Task: estimate the r2SCAN result for FePS (space group P2₁/c).
Answer: average QTAIM charge of Fe 0.56 e, average QTAIM charge of P 0.03 e and average QTAIM charge of S -0.59 e

Task: estimate the r2SCAN result for CaPt₂SnSb (calcium platinum tin antimonide) (space group P2₁/m).
Answer: theoretical band-gap energy 0.00 eV

Task: estimate the r2SCAN+rVV10 result for Rb3Np3SnSe8 (space group P2/m).
Answer: 4p orbital population per Rb atom (occupied states) 6.0, centre of gravity of the occupied Rb 4p states with respect to the Fermi energy -11.53 eV, 6d orbital population per Np atom (occupied states) 2.0, 5f orbital population per Np atom (occupied states) 4.1, centre of gravity of the occupied Np 5f states with respect to the Fermi energy -0.88 eV and 5s orbital population per Sn atom (occupied states) 1.6

Q: What does r2SCAN give for Na₆MgH₈ (sodium magnesium hydride) (space group Fm3̄m)?
A: The formation energy per atom is -0.29 eV atom⁻¹.

Task: estimate the r2SCAN result for ZrIrSi (zirconium iridium silicide) (space group P6̄2m).
Answer: mean atomic volume 16.0 Å3/atom

Task: estimate the r2SCAN+rVV10 result for C₁₅H₁₈ClNO (space group P2₁).
Answer: mean atomic volume 8.9 Å3/atom

Q: What does r2SCAN give for Na3Gd(CO3)3 (space group Ama2)?
A: The mean atomic volume is 12.0 Å3/atom.
As measured, Na3Gd(CO3)3 (Ama2) has a volume of 12.14 Å³/atom (293 K, diffraction).

Task: estimate the r2SCAN result for La2MgIr2 (space group Immm).
Answer: formation energy per atom -0.67 eV atom⁻¹